At the LDA (VWN) level, VGeSi (I4mm) shows a D(E) averaged from about 0.2 eV below to about 0.2 eV above EF of 0.419 states/eV per atom.
At the PBE+D3(BJ) level, Bi₃Te₂Se (No. 156) shows a mean atomic volume of 32.0 A^3/atom.
Measurements on Si (Fd-3m) find a transverse speed of sound of 5.5 km/s and a Debye temperature of 640 K. According to MACE-MPA-0 (machine-learned potential), hexagonal diamond Si (P63/mmc) has a vt (polycrystal) of 4.840 km/s and a Debye temperature from elastic constants of 583.5 K.
According to SCAN, MoSe2 (Pa-3) (on the lattice of RuSe2) has a D(E) averaged from about 0.4 eV below to about 0.4 eV above EF of 0.280 states/eV per atom, a spin polarisation in the vicinity of the Fermi level of -37.49 % and a maximum site-projected spin moment of 1.935 μ_B.
According to SCAN, Sn₄Ge₂Se₃Te₃ (No. 10) (remark: doubtful: it includes the strain energy of another functional's geometry) has a formation enthalpy of -0.18 eV atom⁻¹.
At the r²SCAN level, NaFeAs₂O₇ (No. 5) shows a magnetization M of 0.00 μ_B/atom.
At the PBEsol level, W3GeSn5 (Fmm2) (remark: doubtful: it includes the strain energy of another functional's geometry) shows a formation enthalpy of 0.30 eV atom⁻¹.
According to PET-OMat-S (machine-learned potential), TaNbBi2 (Cm) has a formation enthalpy of 0.50 eV atom⁻¹.
According to PBE, lanthanum yttrium aluminum oxide (LaYAl₂O₆) (No. 155) has a calculated min. direct gap of 4.625 eV.
According to LDA, Hg₆Sn₂Se₇Te (No. 6) has a D(E) averaged from about 0.4 eV below to about 0.4 eV above EF of 0.255 states/eV per atom.
According to PBEsol, MgHgS2 (R3m) (-3% biaxial strain in the (0001) plane) has a strain energy per atom of 13.53 meV per atom and an average of the two in-plane principal stresses (tension taken as positive) of -2.974 GPa.
At the SevenNet-l3i5 (machine-learned potential) level, RuIrGeSi (No. 99) (-1% isotropic strain within the (001) plane) (remark: without LO-TO splitting) shows a maximum zone-center phonon frequency (no LO-TO splitting) of 332 cm-1.
According to PBE+D3(BJ), TaNbS4 (P-3m1) (+2.4% uniaxial strain along [1-100], other dimensions held) has a D(E) averaged from about 0.4 eV below to about 0.4 eV above EF of 0.493 states/eV per atom, a strain energy per atom of 5.059 meV per atom and a uniaxial stress (tension positive) of 3.858 GPa.
At the PBE level, intermetallic Ti₃CuAl₂ (No. 10) (+1% isotropic strain within the (001) plane) shows a magnetization M of 0.09 μ_B/atom.
According to LDA (VWN), intermetallic CoPtPdNi (No. 47) has a magnetization M of 0.86 μ_B/atom.
According to PET-OMat-S (machine-learned potential), titanium molybdenum carbide (TiMoC) (No. 156) has a wavenumber of the lowest-lying optical phonon at the Brillouin zone centre (negative if imaginary) of 194.0 cm-1.
At the r²SCAN level, lanthanum bismuth oxide (LaBi₃O₈) (No. 8) (+4.5% isotropic strain within the (100) plane) shows a mean atomic volume of 15.9 A^3/atom.
In the lab, Cs (Im-3m) shows a shear modulus of 0.65 GPa (bcc), a Young's modulus of 1.75 GPa (bcc), a C11 of 2.47 GPa (bcc) and a C12 of 2.09 GPa (bcc, single crystal, 78 K). At the PW91 level, Cs (Im-3m) shows a D(E) averaged from about 0.2 eV below to about 0.2 eV above EF of 1.291 states/eV per atom, a ⟨vF⟩ of 5.371 10⁵ m/s, a VRH shear modulus G of 0.62 GPa, an E_VRH of 1.68 GPa, an elastic stiffness coefficient c11 of 2.18 GPa and an elastic stiffness coefficient c12 of 1.88 GPa.
As measured, unstrained Fe0.5Co0.5 (alloy) has an ordered moment of 2.9 μB (for Fe, neutron diffraction). At the PBEsol level, intermetallic CoFe (No. 38) (-1.2% isotropic strain within the (100) plane) shows a D(E) averaged from about 0.2 eV below to about 0.2 eV above EF of 0.941 states/eV per atom, a spin polarisation in the vicinity of the Fermi level of -58.73 %, a maximum site-projected spin moment of 2.579 μ_B and an average of the two in-plane principal stresses (tension taken as positive) of -5.346 GPa.
According to r²SCAN, intermetallic Pd₄Al₃Ga (No. 146) has a mean atomic volume of 14.5 A^3/atom.
At the PBE level, Ge₇Si₃ (No. 160) shows a calculated min. direct gap of 0.361 eV.
At the LDA level, a 2D sheet of BiSbI₆ (uniaxially strained by +2% along a shortest lattice vector, transverse dimensions unchanged) shows a conduction band minimum below the vacuum level of 3.95 eV.
At the PBEsol level, CuAl2-type iron distannide ((100)-layered antiferromagnetic order) shows a calculated E_gap of 0.00 eV.
At the non-SCC DFTB+LJ (tight binding) level, c-boron nitride (remark: doubtful: it includes the strain energy of another functional's geometry) shows a relative total energy (P63/mmc phase taken as zero) of 387.2 meV per atom.
At the AM05 level, cubic GeTe (Fm-3m) shows a calculated min. direct gap of 0.504 eV.
According to PBE+D3(BJ), bismuth oxyselenide (No. 139) (ε_[001] = +4.5%, uniaxial) has a strain energy per atom of 12.03 meV per atom and a uniaxial stress (tension positive) of 4.494 GPa.
According to PBE, Ga₄P₂AsSb (No. 160) has a wavenumber of the lowest-lying optical phonon at the Brillouin zone centre (negative if imaginary) of 42.25 cm-1.
Experimentally, unstrained Pd3Sn (Pm-3m) has a = 3.978 Å (296 K, powder XRD). At the PBEsol level, L12 Pd₃Sn (ε_[111] = +0.5%, uniaxial) shows an a of 3.979 Å, a density ρ of 11.55 g cm⁻³, an average nearest-neighbor distance of 2.807 Å, a distance from palladium to the closest atom in its first coordination shell of 2.807 Å, a longest Pd bond length in the first coordination shell of 2.819 Å and an average transverse strain of -0.145 %.
According to HSE06, a 2D sheet of BiSbSTe₂ (remark: doubtful) has a conduction band minimum below the vacuum level of 4.60 eV.
At the PBE0 level, lead magnesium iron hydride (PbMgFeH₆) (No. 216) shows a calculated min. direct gap of 3.221 eV.
According to MACE-MPA-0 (machine-learned potential), intermetallic Ag₇CuNi₄Sn₄ (No. 6) (-2% isotropic strain within the (010) plane) has a mean atomic volume of 16.6 A^3/atom.
At the PBEsol level, CaZrO2F2 (R3m) shows a density ρ of 4.575 g cm⁻³, an average nearest-neighbor distance of 2.157 Å, an a of 3.695 Å, a cell parameter along the c axis of 18.53 Å and a mean radius of the first coordination shell around the zirconium site of 1.939 Å.